Simulation summary

r2SCAN gives Co8Pd (I4/mmm) a calculated band gap of 0.00 eV.
HSE06 gives Cs5InTe4 (I222) a calculated band gap of 2.45 eV.
HSE06 predicts that bismuth phosphate (BiPO4) (I41/a) has a calculated band gap of 5.04 eV. In the lab, BiPO4 (phase not stated) shows a band gap of 4.2 eV (approximate value).
HSE06 gives NiPtF6 (Fm-3m) a calculated band gap of 3.73 eV.
r2SCAN predicts that Ca3HfO5 (P21/c) has a calculated band gap of 4.34 eV.
r2SCAN predicts that Ti2GeO2 (Immm) has a calculated band gap of 0.00 eV.
HSE06 predicts that FeSc2AlO6 (P-6m2) has a calculated band gap of 3.21 eV.
r2SCAN gives Cu3InO6 (P2/m) a calculated band gap of 0.33 eV.
r2SCAN predicts that corundum-type rhodium(III) oxide (ISPIN = 1) has a calculated band gap of 0.98 eV. Experimentally, Rh2O3 (I, R-3c) has a band gap of 1.4 eV.
r2SCAN+rVV10 predicts that Pb2TiO5 (Pc) has a calculated band gap of 0.00 eV.
r2SCAN gives Rb6Ba4Ni5Ir5O30 (R-3m) a calculated band gap of 0.00 eV.
r2SCAN+rVV10 gives SnWO5 (P21/c) a calculated band gap of 2.21 eV.
HSE06 predicts that Zn2AuInO4 (R-3m) has a calculated band gap of 1.19 eV.
HSE06 gives SrB2O3(OH)2 (P31m) a calculated band gap of 8.49 eV.
HSE06 gives SrBe(CO3)2 (C2) a calculated band gap of 7.11 eV.
HSE06 gives lithium selenide (Li2Se) (Pnma) a calculated band gap of 4.09 eV.
r2SCAN predicts that Y4Ge (P21/c) (no spin) has a calculated band gap of 0.00 eV.
HSE06 predicts that MgAlVO4 (Imma) has a calculated band gap of 2.80 eV.
HSE06 predicts that MgV4O5 (I4/m) has a calculated band gap of 2.84 eV.
r2SCAN+rVV10 predicts that Ga2Sn2O5 (C2) has a calculated band gap of 1.79 eV.
GW (G0W0 from r2SCAN) predicts that CsHgF2 (P-4m2) (start: r²SCAN) has a calculated band gap of 3.20 eV.
HSE06 gives Tl3Lu2CuCd3Zn3Mn2S13 (Cm) a calculated band gap of 1.17 eV.
GW (G0W0 from HSE06) predicts that TlAgF4 (I41/a) has a calculated band gap of 2.24 eV.
r2SCAN predicts that W2CrCu3 (P63/mmc) has a calculated band gap of 0.00 eV.
HSE06 gives Ac2Ni3O9 (I23) a calculated band gap of 2.17 eV.
HSE06 gives Mg4(BH4)(BO3)2F (C2) a calculated band gap of 6.60 eV.
HSE06 predicts that Eu2Si (Pnma) has a calculated band gap of 0.00 eV.
HSE06 predicts that bismuth manganite (BiMnO3) (P63cm) has a calculated band gap of 1.67 eV. As measured, BiMnO3 (monoclinic distorted perovskite, C2/c) has a band gap of 0.9 eV (powder, soft X-ray emission and absorption).
r2SCAN gives Ga2RuO6 (Pmc21) a calculated band gap of 0.62 eV.
r2SCAN gives FeRhAl2 (P4/mmm) (ISPIN = 1) a calculated band gap of 0.00 eV.
HSE06 predicts that PmS2 (P21/c) (remark: 4f levels left out) has a calculated band gap of 1.07 eV.
r2SCAN predicts that Ca3AgRuO6 (R-3c) has a calculated band gap of 1.20 eV.